Relaxed structures from a DFT study of P on Si's site in Si3N4 (P63/m)

They can include metastable forms and reference structures, such as a clean host or a free molecule. Learned potentials proposed many of the starting structures, and made any amorphous part.

A periodic cell (N48PSi35, charge -5), relaxed in r2SCAN with forces of up to 0.17 eV/Å left:
84
Lattice="3.8028 -6.5866 5.8122 -7.6055 0 5.8122 -3.8028 -6.5866 -5.8122" pbc="T T T"
P -3.425 -6.233 -5.062
N -2.815 -8.678 -2.211
N -6.177 -6.402 -2.194
N -2.442 -4.582 -2.189
N -1.306 -10.801 -0.879
N -8.726 -6.762 -0.843
Si -6.192 -5.421 -0.758
Si -3.553 -9.28 -0.731
N -5.196 -8.577 -0.735
N -1.459 -6.782 -0.711
Si -1.624 -5.075 -0.743
N -4.785 -4.412 -0.703
N -1.39 -1.993 -0.725
N -7.671 -8.704 0.707
N -2.842 -8.693 0.725
Si -6.062 -8.101 0.719
Si -1.346 -7.784 0.739
Si -9.205 -7.534 0.728
N -6.139 -6.358 0.717
N -2.416 -4.597 0.736
Si -4.006 -3.908 0.721
N -3.811 -2.19 0.727
Si -2.225 -1.477 0.717
N 0.026 -8.633 0.771
Si -2.42 -11.962 2.178
Si -5.468 -11.64 2.182
N -3.891 -10.987 2.17
Si -3.575 -9.29 2.168
N -5.198 -8.565 2.174
N -1.472 -6.774 2.195
Si -6.234 -5.435 2.177
Si 1.425 -5.401 2.203
Si -9.167 -5.081 2.201
Si -1.591 -5.072 2.187
N -4.819 -4.404 2.172
N -0.005 -4.399 2.215
N -7.569 -4.345 2.21
Si 0.214 -2.677 2.171
Si -7.387 -2.639 2.192
N -1.395 -2.007 2.153
N -8.695 -6.75 2.295
N -1.301 -10.791 2.351
N -6.266 -11.206 3.647
Si -0.269 -10.477 3.562
N -2.839 -8.686 3.638
Si -6.006 -8.111 3.643
Si 1.569 -8.102 3.628
Si -1.4 -7.731 3.624
N -6.118 -6.367 3.648
N 1.373 -6.394 3.624
N -2.456 -4.621 3.628
Si -4.022 -3.903 3.615
N -3.787 -2.21 3.563
Si -2.199 -1.519 3.622
Si -5.137 -1.141 3.614
Si -7.871 -10.482 3.728
N -7.578 -8.777 3.655
N -0.016 -8.753 3.693
Si -8.938 -7.735 3.656
N -6.569 -2.151 3.654
N -3.753 -10.939 5.047
Si -5.345 -11.668 5.051
Si -3.598 -9.232 5.084
N -5.166 -8.534 5.104
N -1.466 -6.778 5.083
Si -6.2 -5.412 5.094
Si 1.37 -5.379 5.08
Si -1.644 -5.05 5.099
N -7.624 -4.413 5.058
N -4.833 -4.354 5.061
N -0.084 -4.387 5.088
Si -7.397 -2.691 5.093
N -6.095 -11.342 6.528
N -2.778 -8.748 6.541
Si -1.376 -7.725 6.526
N 1.228 -6.372 6.533
N -6.083 -6.311 6.545
N -2.503 -4.604 6.534
Si -4.071 -3.81 6.545
N -6.521 -2.376 6.533
Si -6.069 -8.089 6.552
N -5.152 -8.52 8.006
N -1.463 -6.788 7.968
N -4.808 -4.368 7.993

A periodic cell (N48PSi35, charge -4, atomic moments summing to 0.5 μB), relaxed in r2SCAN with forces of up to 0.16 eV/Å left:
84
Lattice="3.8028 -6.5866 5.8122 -7.6055 0 5.8122 -3.8028 -6.5866 -5.8122" pbc="T T T"
P -3.457 -6.138 -5.17
N -2.825 -8.676 -2.206
N -6.249 -6.404 -2.173
N -2.409 -4.579 -2.183
N -1.3 -10.81 -0.89
N -8.858 -6.764 -0.806
Si -3.563 -9.276 -0.726
N -5.199 -8.565 -0.729
N -1.462 -6.78 -0.703
Si -6.191 -5.423 -0.746
Si -1.609 -5.075 -0.73
N -4.782 -4.424 -0.713
N -1.384 -1.98 -0.725
N -7.677 -8.7 0.712
N -2.837 -8.704 0.731
Si -6.066 -8.094 0.721
Si -1.344 -7.784 0.744
N -6.16 -6.357 0.724
N -2.41 -4.587 0.737
Si -4.003 -3.909 0.716
N -3.817 -2.191 0.725
Si -2.236 -1.483 0.714
N 0.024 -8.641 0.77
Si -9.178 -7.572 0.763
Si -2.432 -11.979 2.181
Si -5.451 -11.628 2.183
N -3.866 -10.967 2.181
Si -3.606 -9.259 2.163
N -5.208 -8.552 2.176
N -1.475 -6.776 2.198
Si -6.212 -5.428 2.181
Si 1.424 -5.406 2.201
Si -9.126 -5.059 2.216
Si -1.592 -5.073 2.189
N -4.808 -4.404 2.17
N -0.004 -4.398 2.21
N -7.55 -4.342 2.204
Si 0.206 -2.682 2.178
Si -7.386 -2.633 2.188
N -1.386 -1.969 2.156
N -1.131 -11.005 2.289
N -8.765 -6.75 2.297
N -6.253 -11.18 3.647
Si -0.242 -10.51 3.557
N -7.587 -8.767 3.648
N -2.814 -8.727 3.624
Si -6.016 -8.104 3.648
Si 1.565 -8.109 3.621
Si -1.391 -7.738 3.622
N -6.128 -6.363 3.646
N 1.363 -6.399 3.622
N -2.45 -4.609 3.629
Si -4.018 -3.899 3.618
N -3.797 -2.201 3.576
Si -2.21 -1.513 3.629
Si -5.156 -1.141 3.618
Si -7.875 -10.473 3.716
N -0.019 -8.779 3.677
Si -8.952 -7.736 3.672
N -6.576 -2.153 3.651
Si -5.333 -11.634 5.047
N -3.751 -10.938 5.066
Si -3.592 -9.228 5.082
N -5.162 -8.534 5.097
N -1.465 -6.781 5.08
Si -6.193 -5.413 5.097
Si 1.364 -5.377 5.074
Si -1.641 -5.051 5.097
N -7.612 -4.412 5.069
N -4.828 -4.354 5.063
N -0.083 -4.385 5.091
Si -7.4 -2.696 5.09
N -6.103 -11.357 6.538
N -2.777 -8.745 6.539
Si -6.071 -8.09 6.55
Si -1.379 -7.72 6.528
N 1.242 -6.376 6.533
N -6.081 -6.315 6.544
N -2.488 -4.592 6.537
Si -4.063 -3.818 6.544
N -6.539 -2.34 6.535
N -5.156 -8.532 8
N -1.457 -6.778 7.975
N -4.809 -4.366 7.987

A periodic cell (N48PSi35, charge -4, atomic moments summing to 0.5 μB), relaxed in r2SCAN with forces of up to 0.30 eV/Å left:
84
Lattice="3.8028 -6.5866 5.8122 -7.6055 0 5.8122 -3.8028 -6.5866 -5.8122" pbc="T T T"
N -2.87 -8.567 -2.262
N -6.251 -6.451 -2.16
N -2.366 -4.583 -2.2
N -1.816 -10.521 -1.127
Si -3.303 -9.498 -0.795
N -8.942 -6.81 -0.769
Si -6.141 -5.461 -0.75
N -5.128 -8.632 -0.744
N -1.425 -6.768 -0.74
Si -1.571 -5.066 -0.737
N -4.726 -4.479 -0.696
N -1.375 -1.979 -0.734
P -0.106 -11.367 0.082
N -7.573 -8.782 0.717
N -2.794 -8.724 0.717
N 0.051 -8.634 0.743
Si -5.944 -8.147 0.684
Si -1.329 -7.78 0.72
Si -8.938 -7.726 0.708
N -6.152 -6.404 0.724
N -2.373 -4.596 0.739
Si -3.973 -3.946 0.733
N -3.806 -2.233 0.713
Si -2.234 -1.517 0.714
Si -5.376 -11.66 2.139
N -3.799 -10.995 2.119
Si -3.565 -9.287 2.133
N -1.399 -1.994 2.147
Si -2.411 -12.031 2.197
N -5.158 -8.56 2.178
N -8.937 -6.786 2.167
N -1.44 -6.784 2.188
Si -6.196 -5.456 2.175
Si 1.462 -5.377 2.237
Si -9.152 -5.068 2.155
Si -1.554 -5.073 2.193
N -7.555 -4.395 2.192
N -4.803 -4.428 2.178
N 0.032 -4.361 2.21
Si -7.385 -2.68 2.174
Si 0.212 -2.625 2.16
N -1.095 -11.074 2.345
N -6.104 -11.148 3.566
Si -0.202 -10.538 3.587
N -2.785 -8.776 3.605
Si -5.999 -8.123 3.642
Si 1.581 -8.124 3.613
Si -1.382 -7.778 3.6
Si -8.977 -7.729 3.625
N -6.152 -6.374 3.65
N 1.39 -6.413 3.638
N -2.476 -4.664 3.614
Si -4.019 -3.914 3.633
N -6.566 -2.176 3.625
N -3.786 -2.222 3.593
Si -5.146 -1.167 3.606
N -7.59 -8.753 3.652
N 0.002 -8.806 3.658
Si -2.169 -1.566 3.66
Si -7.819 -10.48 3.903
Si -5.28 -11.654 5.001
N -3.694 -10.983 5.046
Si -3.571 -9.264 5.064
N -5.13 -8.532 5.089
N -1.494 -6.86 5.068
Si -6.185 -5.417 5.114
Si 1.267 -5.43 5.087
Si -1.719 -5.142 5.088
N -0.198 -4.506 5.145
N -7.579 -4.379 5.096
N -4.816 -4.361 5.096
Si -7.386 -2.658 5.076
N -6.034 -11.256 6.479
N -2.766 -8.797 6.536
Si -6.035 -8.083 6.545
Si -1.374 -7.774 6.523
N -2.506 -4.699 6.541
N -6.572 -2.138 6.512
N 1.259 -6.421 6.553
N -6.057 -6.306 6.571
Si -4.02 -3.907 6.603
N -5.138 -8.541 7.996
N -1.415 -6.819 7.963
N -4.757 -4.376 8.064

A periodic cell (N48PSi35, charge -4, atomic moments summing to 0.5 μB), relaxed in r2SCAN with forces of up to 0.26 eV/Å left:
84
Lattice="3.8028 -6.5866 5.8122 -7.6055 0 5.8122 -3.8028 -6.5866 -5.8122" pbc="T T T"
N -2.817 -8.686 -2.163
N -6.247 -6.397 -2.185
N -2.282 -4.499 -2.1
N -1.232 -10.936 -0.886
Si -6.162 -5.384 -0.772
N -4.712 -4.469 -0.766
Si -3.582 -9.249 -0.69
N -5.195 -8.551 -0.724
N -9.002 -6.778 -0.72
N -1.426 -6.755 -0.699
Si -1.548 -5.04 -0.684
N -1.371 -1.917 -0.71
N -7.596 -8.744 0.714
N -2.828 -8.7 0.737
N -6.17 -6.361 0.713
Si -3.974 -3.926 0.67
N -3.814 -2.199 0.731
Si -2.24 -1.47 0.727
N 0.003 -8.654 0.773
Si -5.965 -8.102 0.772
Si -1.354 -7.766 0.755
Si -8.964 -7.691 0.759
N -2.374 -4.565 0.762
P -0.105 -11.396 1.355
N -4.048 -11.054 2.11
N -4.771 -4.411 2.15
Si -2.593 -11.981 2.188
Si -3.343 -9.466 2.247
N -5.143 -8.593 2.196
N -8.951 -6.775 2.23
N -1.448 -6.751 2.21
Si -6.164 -5.433 2.175
Si 1.402 -5.4 2.192
Si -1.578 -5.05 2.21
N -7.506 -4.37 2.234
N 0.007 -4.351 2.21
Si -7.395 -2.653 2.205
Si 0.206 -2.63 2.207
N -1.394 -1.949 2.178
Si -9.102 -5.035 2.267
N -1.834 -10.53 2.596
Si -0.223 -10.494 3.367
N -7.601 -8.754 3.629
Si -5.985 -8.126 3.624
Si 1.553 -8.106 3.624
N -6.147 -6.37 3.642
N 1.333 -6.393 3.606
N -2.441 -4.592 3.649
Si -4.011 -3.889 3.608
N -3.814 -2.181 3.612
Si -2.221 -1.505 3.644
N -6.314 -11.232 3.679
Si -7.893 -10.467 3.701
N -0.024 -8.763 3.662
N -2.887 -8.56 3.716
Si -8.972 -7.722 3.683
Si -1.395 -7.715 3.653
N -6.593 -2.16 3.671
Si -5.196 -1.146 3.654
N -4.84 -4.338 5.046
Si -5.374 -11.623 5.099
N -3.768 -10.944 5.051
Si -3.62 -9.209 5.103
N -5.207 -8.56 5.116
N -1.419 -6.767 5.119
Si -6.191 -5.416 5.097
Si 1.326 -5.389 5.058
Si -1.637 -5.054 5.116
N -0.084 -4.362 5.092
Si -7.401 -2.644 5.122
N -7.557 -4.363 5.155
Si -1.387 -7.741 6.545
N 1.238 -6.371 6.523
N -6.09 -6.324 6.545
N -2.558 -4.668 6.524
Si -4.064 -3.86 6.526
N -6.034 -11.215 6.598
N -2.79 -8.756 6.561
Si -6.083 -8.104 6.558
N -6.583 -2.121 6.568
N -5.157 -8.531 8.011
N -1.504 -6.82 8.009
Si -1.771 -5.098 8.003
N -4.841 -4.339 7.97

A periodic cell (N48PSi35, charge -3), relaxed in r2SCAN with forces of up to 0.15 eV/Å left:
84
Lattice="3.8028 -6.5866 5.8122 -7.6055 0 5.8122 -3.8028 -6.5866 -5.8122" pbc="T T T"
P -3.665 -5.579 -4.528
N -2.798 -8.696 -2.2
N -6.279 -6.392 -2.178
N -2.37 -4.504 -2.117
N -1.202 -10.938 -0.871
Si -3.56 -9.268 -0.737
N -5.172 -8.542 -0.75
N -9 -6.792 -0.736
N -1.436 -6.76 -0.74
Si -6.225 -5.429 -0.737
Si -1.575 -5.043 -0.711
N -4.812 -4.43 -0.731
N -1.373 -1.926 -0.731
N -7.575 -8.788 0.678
N -2.817 -8.712 0.718
Si -5.996 -8.095 0.713
Si -1.335 -7.759 0.722
Si -8.939 -7.734 0.733
N -6.183 -6.373 0.717
N -2.419 -4.586 0.741
Si -4.018 -3.918 0.715
N -3.816 -2.201 0.715
Si -2.234 -1.484 0.707
N 0.016 -8.645 0.762
Si -2.481 -12.016 2.16
Si -5.424 -11.648 2.175
N -0.991 -11.166 2.226
N -3.836 -10.954 2.175
Si -3.595 -9.24 2.155
N -5.18 -8.537 2.178
N -8.778 -6.826 2.193
N -1.481 -6.766 2.191
Si -6.265 -5.428 2.183
Si 1.407 -5.406 2.179
Si -9.29 -5.13 2.191
Si -1.589 -5.056 2.185
N -7.629 -4.396 2.21
N -4.834 -4.413 2.166
N 0.001 -4.363 2.185
Si -7.419 -2.693 2.181
Si 0.216 -2.642 2.173
N -1.386 -1.948 2.157
N -6.245 -11.212 3.615
Si -0.194 -10.512 3.607
N -7.58 -8.788 3.633
N -2.779 -8.781 3.615
Si -6.014 -8.101 3.648
Si 1.568 -8.108 3.602
Si -8.94 -7.742 3.643
Si -1.388 -7.739 3.61
N -6.169 -6.367 3.643
N 1.315 -6.404 3.596
N -2.443 -4.595 3.627
Si -4.025 -3.901 3.61
N -6.585 -2.175 3.631
N -3.811 -2.191 3.596
Si -2.22 -1.512 3.62
Si -5.192 -1.148 3.626
Si -7.859 -10.501 3.7
N -0.024 -8.791 3.653
Si 1.359 -5.394 5.044
Si -5.39 -11.631 5.062
N -3.788 -10.967 5.062
Si -3.596 -9.252 5.079
N -5.147 -8.518 5.083
N -1.467 -6.796 5.075
Si -6.202 -5.412 5.094
Si -1.62 -5.066 5.078
N -7.586 -4.366 5.115
N -4.816 -4.375 5.061
N -0.064 -4.38 5.074
Si -7.396 -2.647 5.09
N -6.127 -11.156 6.493
N -2.779 -8.784 6.54
Si -6.069 -8.098 6.541
Si -1.392 -7.743 6.528
N 1.232 -6.377 6.519
N -6.099 -6.321 6.533
N -2.448 -4.63 6.529
Si -4.017 -3.906 6.531
N -6.558 -2.165 6.537
N -5.154 -8.517 7.99
N -1.436 -6.791 7.981
N -4.811 -4.375 7.97

A periodic cell (N96PSi71, charge -3), relaxed in r2SCAN:
168
Lattice="0 13.1731 0 11.4083 6.5866 0 -3.8028 6.5866 -11.6244" pbc="T T T"
N -2.318 8.603 -10.938
N 1.028 10.97 -10.889
N 3.797 10.967 -10.897
Si -2.265 11.646 -10.891
Si 5.376 11.688 -10.903
Si 2.414 12.007 -10.898
N -2.294 13.434 -10.897
N 5.047 13.38 -10.909
N 1.348 15.114 -10.893
Si -0.214 15.85 -10.899
N -2.749 17.587 -10.893
N 0.031 17.552 -10.919
N 4.79 17.624 -10.897
N 7.626 17.687 -10.865
Si 1.615 18.243 -10.906
Si -1.331 18.615 -10.889
Si 6.275 18.567 -10.896
N 1.432 19.966 -10.901
N 5.189 21.753 -10.891
Si 3.595 22.425 -10.89
P 7.75 14.171 -10.341
N 6.227 11.222 -9.451
Si -2.409 14.341 -9.452
Si 5.143 14.331 -9.458
Si 4.021 17.099 -9.462
Si -1.685 8.039 -9.43
N 2.783 8.741 -9.442
N -0.02 8.766 -9.401
Si 0.189 10.47 -9.44
N -1.347 11.241 -9.439
N 2.37 12.959 -9.442
Si 2.205 14.685 -9.449
N 6.632 15.181 -9.394
N -1.017 15.382 -9.432
N 3.781 15.386 -9.433
N 2.427 17.792 -9.438
N -1.171 19.511 -9.42
N 6.14 19.576 -9.431
Si 1.345 20.912 -9.436
Si 6.019 21.283 -9.44
N 7.61 21.976 -9.437
Si 7.824 23.698 -9.449
Si -1.331 5.429 -7.984
Si 3.591 9.253 -7.998
N 1.024 10.982 -7.985
N 3.795 10.967 -7.996
N 8.636 11.028 -7.993
Si -2.216 11.647 -8.012
Si 5.38 11.658 -7.998
Si 2.413 12.009 -7.995
N -2.403 13.386 -7.995
N 5.133 13.363 -7.982
N 1.377 15.125 -7.992
Si -0.198 15.842 -7.985
Si 7.419 15.836 -8.009
N 0.031 17.543 -7.95
N 4.829 17.572 -7.994
N 7.597 17.564 -7.962
Si 1.608 18.241 -7.983
Si 6.227 18.608 -8.009
N 1.441 19.963 -7.972
N 5.187 21.754 -7.983
N -2.366 8.653 -7.912
N -1.386 6.39 -6.529
Si 1.396 7.741 -6.528
Si -1.569 8.125 -6.514
N 0.027 8.787 -6.494
N 2.8 8.757 -6.535
Si 0.209 10.505 -6.536
Si 7.824 10.515 -6.546
N -1.365 11.231 -6.535
N 6.233 11.213 -6.546
N 2.386 12.96 -6.54
Si 5.193 14.326 -6.547
Si 2.221 14.687 -6.544
N -1.013 15.345 -6.544
N 6.595 15.342 -6.527
N 3.809 15.365 -6.537
Si 4.025 17.079 -6.542
N 2.446 17.792 -6.528
N 6.188 19.558 -6.538
Si 8.99 20.917 -6.542
Si 6.021 21.284 -6.539
N 7.611 21.969 -6.54
N 0.009 4.393 -5.094
Si 1.6 5.064 -5.075
Si -1.37 5.438 -5.077
N 1.426 6.792 -5.074
N 5.186 8.561 -5.082
Si 3.602 9.264 -5.088
N 1.02 11.003 -5.078
N 3.805 10.98 -5.095
N 8.624 11.014 -5.09
Si 5.397 11.658 -5.091
Si 2.421 12.019 -5.085
N 5.214 13.38 -5.085
N 1.388 15.147 -5.103
N 8.993 15.147 -5.059
Si -0.204 15.845 -5.086
Si 7.405 15.845 -5.085
N 4.829 17.578 -5.085
N 7.611 17.566 -5.075
Si 9.2 18.255 -5.087
Si 6.227 18.605 -5.089
N 9.004 19.975 -5.087
N -0.999 15.345 -3.665
N 2.438 4.625 -3.625
N 6.183 6.38 -3.636
Si 1.387 7.743 -3.621
Si 6.025 8.107 -3.628
N 0.007 8.787 -3.62
N 2.784 8.774 -3.64
N 7.61 8.791 -3.637
Si 0.209 10.505 -3.625
Si 7.822 10.507 -3.631
N 6.228 11.201 -3.643
N 2.401 12.97 -3.64
N 10.008 12.972 -3.627
Si 5.187 14.331 -3.634
Si 2.201 14.7 -3.635
Si 9.824 14.691 -3.615
N 6.596 15.341 -3.629
N 3.805 15.366 -3.647
Si 4.014 17.083 -3.63
N 10.035 17.796 -3.632
Si 9.008 20.928 -3.617
N 0.004 4.403 -2.214
Si 1.585 5.064 -2.156
Si 6.223 5.426 -2.181
N 1.421 6.804 -2.172
N 5.161 8.546 -2.188
Si 3.594 9.276 -2.187
N 1.02 11.011 -2.178
N 3.811 10.987 -2.202
N 8.601 11.036 -2.193
Si 5.409 11.655 -2.178
Si 2.428 12.029 -2.178
Si 10.034 12.016 -2.16
N 5.225 13.38 -2.184
N 1.374 15.148 -2.203
N 8.992 15.162 -2.174
Si 7.401 15.84 -2.174
N 4.831 17.573 -2.186
N 7.599 17.551 -2.175
Si 9.183 18.248 -2.181
N 8.93 19.937 -2.204
Si -0.251 2.672 -2.118
N 10.218 8.821 -0.874
Si 8.977 7.783 -0.753
N 3.828 15.375 -0.755
Si 4.008 3.919 -0.722
N 2.454 4.649 -0.726
N 6.151 6.366 -0.729
Si 1.395 7.755 -0.715
Si 5.988 8.094 -0.725
N 0.005 8.8 -0.723
N 2.785 8.797 -0.741
N 7.543 8.778 -0.728
Si 0.214 10.52 -0.715
Si 7.85 10.473 -0.724
N 6.242 11.2 -0.735
N 2.426 12.971 -0.734
N 9.96 12.985 -0.732
Si 5.191 14.329 -0.725
Si 2.218 14.72 -0.748
Si 9.822 14.691 -0.717
N 6.605 15.332 -0.724
N 10.034 17.813 -0.724

A periodic cell (N96PSi71, charge -5), relaxed in r2SCAN:
168
Lattice="0 13.1731 0 11.4083 6.5866 0 -3.8028 6.5866 -11.6244" pbc="T T T"
P -3.422 6.925 -10.878
N -2.294 8.411 -10.9
N 1.035 10.995 -10.895
N 3.804 10.97 -10.897
Si -2.26 11.652 -10.891
Si 5.391 11.698 -10.9
Si 2.433 12.02 -10.899
N -2.276 13.436 -10.894
N 5.03 13.382 -10.899
N 1.288 15.133 -10.899
Si -0.272 15.942 -10.898
N -2.714 17.367 -10.897
N -0.068 17.631 -10.9
N 4.765 17.639 -10.898
N 7.639 17.693 -10.883
Si 1.541 18.231 -10.898
Si 6.265 18.537 -10.892
Si -1.604 18.805 -10.895
N 1.473 19.975 -10.899
N 5.184 21.73 -10.893
Si 3.6 22.429 -10.894
N 6.214 11.167 -9.452
Si 2.164 14.693 -9.463
N 3.723 15.358 -9.45
Si 4.038 17.052 -9.454
Si 7.822 23.655 -9.455
Si -1.56 8.074 -9.422
N 0.04 8.807 -9.404
N 2.797 8.752 -9.441
Si 0.214 10.509 -9.443
N -1.344 11.235 -9.434
N 2.345 12.96 -9.445
Si -2.402 14.339 -9.444
Si 5.187 14.381 -9.449
N -1.025 15.384 -9.417
N 2.411 17.767 -9.446
N 6.143 19.556 -9.431
Si 1.375 20.9 -9.441
Si 6.009 21.257 -9.439
N 7.595 21.934 -9.407
N 6.326 15.524 -9.261
N -1.076 19.577 -9.323
Si 7.356 15.856 -8.062
Si -1.318 5.43 -7.977
N -2.424 8.575 -7.985
Si 3.594 9.256 -7.996
N 1.029 10.996 -7.976
N 3.797 10.969 -7.996
Si -2.219 11.65 -8.003
Si 5.39 11.656 -8.008
Si 2.423 12.02 -8
N 5.16 13.35 -7.989
N -2.377 13.387 -7.984
N 1.359 15.113 -7.981
Si -0.205 15.845 -7.978
N 4.772 17.646 -7.973
Si 1.616 18.229 -7.993
Si 6.219 18.598 -8.003
N 1.486 19.961 -7.968
N 5.179 21.736 -7.976
N 8.644 24.187 -8
N 0.035 17.539 -7.92
N 7.609 17.585 -7.927
Si -1.603 8.103 -6.551
Si 7.83 10.512 -6.553
N 6.236 11.199 -6.551
Si 5.228 14.341 -6.577
N -1.397 6.376 -6.508
Si 1.393 7.736 -6.534
N 0.006 8.772 -6.526
N 2.791 8.767 -6.532
Si 0.209 10.492 -6.538
N -1.363 11.215 -6.531
N 2.394 12.966 -6.545
Si 2.234 14.694 -6.548
N -1.013 15.347 -6.529
N 6.626 15.344 -6.502
N 3.824 15.371 -6.545
Si 4.02 17.09 -6.54
N 2.43 17.776 -6.516
N 6.2 19.559 -6.53
Si 8.996 20.915 -6.531
Si 6.025 21.28 -6.537
N 7.615 21.964 -6.531
N 0.005 4.389 -5.078
Si 1.595 5.058 -5.073
Si -1.373 5.431 -5.066
N 1.42 6.788 -5.077
N 5.188 8.559 -5.08
Si 3.604 9.265 -5.09
N 1.024 10.993 -5.084
N 3.808 10.98 -5.113
N 8.625 11.006 -5.09
Si 5.401 11.663 -5.102
Si 2.424 12.019 -5.1
N 5.228 13.384 -5.101
N 1.399 15.147 -5.099
N 9.005 15.153 -5.074
Si -0.194 15.839 -5.079
Si 7.415 15.848 -5.083
N 4.829 17.586 -5.08
N 7.619 17.569 -5.059
Si 9.206 18.252 -5.079
Si 6.235 18.603 -5.086
N 9.018 19.973 -5.075
N 6.226 11.19 -3.657
N 2.402 12.962 -3.662
N -0.983 15.337 -3.66
N 2.439 4.621 -3.624
N 6.195 6.381 -3.636
Si 1.388 7.738 -3.624
Si 6.032 8.106 -3.624
N 0.014 8.788 -3.629
N 2.786 8.762 -3.65
N 7.619 8.785 -3.633
Si 0.224 10.51 -3.617
Si 7.817 10.505 -3.633
N 10.007 12.972 -3.623
Si 5.205 14.328 -3.645
Si 2.204 14.692 -3.622
Si 9.829 14.692 -3.625
N 3.812 15.361 -3.645
N 6.6 15.358 -3.629
Si 4.018 17.08 -3.627
N 10.044 17.793 -3.626
Si 9.023 20.926 -3.597
N 3.834 10.955 -2.259
N 0.003 4.408 -2.222
Si 1.585 5.057 -2.154
Si 6.228 5.435 -2.177
N 1.432 6.797 -2.176
N 5.157 8.525 -2.194
Si 3.596 9.261 -2.194
N 1.039 11.01 -2.171
N 8.574 11.056 -2.198
Si 5.416 11.647 -2.18
Si 2.48 12.018 -2.192
Si 10.022 12.009 -2.156
N 5.285 13.377 -2.205
N 1.38 15.157 -2.187
N 8.986 15.152 -2.184
Si 7.4 15.844 -2.171
N 4.833 17.588 -2.189
N 7.602 17.557 -2.175
Si 9.193 18.244 -2.168
N 8.956 19.937 -2.184
Si -0.25 2.677 -2.102
N 10.134 8.926 -0.899
N -0.011 8.76 -0.757
N 2.776 8.798 -0.757
N 2.707 12.99 -0.845
Si 2.251 14.666 -0.751
N 3.847 15.394 -0.766
Si 4.019 3.924 -0.724
N 2.458 4.645 -0.723
N 6.147 6.375 -0.729
Si 1.4 7.752 -0.717
Si 8.985 7.793 -0.723
Si 5.964 8.106 -0.71
N 7.523 8.772 -0.725
Si 0.215 10.481 -0.715
Si 7.837 10.467 -0.716
N 6.21 11.181 -0.727
N 9.948 12.967 -0.728
Si 5.186 14.316 -0.732
Si 9.812 14.669 -0.724
N 6.604 15.341 -0.725
N 10.017 17.755 -0.723

A periodic cell (N48PSi35, charge -5), relaxed in r2SCAN with forces of up to 0.28 eV/Å left:
84
Lattice="3.8028 -6.5866 5.8122 -7.6055 0 5.8122 -3.8028 -6.5866 -5.8122" pbc="T T T"
N -2.795 -8.663 -2.193
N -6.208 -6.436 -2.177
N -2.499 -4.716 -2.114
N -1.441 -10.764 -1.004
N -8.741 -6.828 -0.941
Si -6.277 -5.421 -0.757
Si -3.486 -9.345 -0.737
N -5.134 -8.58 -0.722
Si -1.603 -5.114 -0.716
N -4.839 -4.426 -0.672
N -1.352 -1.94 -0.739
N -1.36 -6.824 -0.644
N -2.763 -8.771 0.742
N -7.608 -8.703 0.705
Si -6.01 -8.098 0.716
Si -9.048 -7.426 0.723
N -6.198 -6.363 0.718
N -9.994 -5.901 0.723
Si -4.02 -3.95 0.733
N -3.776 -2.227 0.702
Si -2.197 -1.492 0.717
N 0.183 -8.625 0.778
Si -1.301 -7.819 0.765
N -2.42 -4.641 0.758
Si -9.364 -5.082 2.119
Si -2.465 -11.997 2.209
N -3.932 -11.029 2.157
Si -3.553 -9.34 2.179
N -5.142 -8.536 2.174
N -1.39 -6.808 2.196
Si -6.326 -5.424 2.169
Si 1.428 -5.35 2.217
Si -1.564 -5.087 2.192
N -7.683 -4.363 2.173
N -4.861 -4.43 2.171
N 0.004 -4.348 2.205
Si -7.391 -2.68 2.182
Si 0.255 -2.613 2.163
N -1.357 -1.963 2.161
N -1.356 -10.848 2.445
N -8.705 -6.796 2.382
N -3.739 -2.275 3.53
N -6.355 -11.358 3.592
Si -0.267 -10.534 3.607
N -2.794 -8.749 3.634
Si -5.964 -8.058 3.633
Si 1.593 -8.078 3.62
Si -1.366 -7.783 3.623
N 1.334 -6.384 3.617
N -6.163 -6.329 3.644
N -2.467 -4.696 3.621
Si -4.025 -3.948 3.598
N -6.533 -2.213 3.623
Si -2.175 -1.543 3.644
Si -5.1 -1.211 3.563
Si -7.858 -10.491 3.714
N -7.51 -8.801 3.716
N 0.026 -8.799 3.658
Si -8.889 -7.766 3.699
Si -5.543 -11.696 5.132
N -3.867 -10.968 5.06
Si -3.599 -9.275 5.076
N -5.04 -8.341 5.061
N -1.434 -6.83 5.072
Si -6.212 -5.379 5.09
Si 1.32 -5.391 5.065
Si -1.672 -5.109 5.101
N -7.622 -4.369 5.099
N -0.128 -4.43 5.116
N -4.837 -4.338 5.059
Si -7.36 -2.643 5.09
P -6.884 -10.342 6.535
N -2.76 -8.812 6.53
Si -5.883 -7.994 6.548
Si -1.369 -7.795 6.498
N 1.393 -6.369 6.529
N -2.532 -4.669 6.522
Si -4.05 -3.801 6.53
N -6.555 -2.124 6.525
N -6.102 -6.262 6.554
N -1.411 -6.856 7.915
N -5.042 -8.356 8.036
Si -1.694 -5.138 7.98
N -4.826 -4.304 7.962
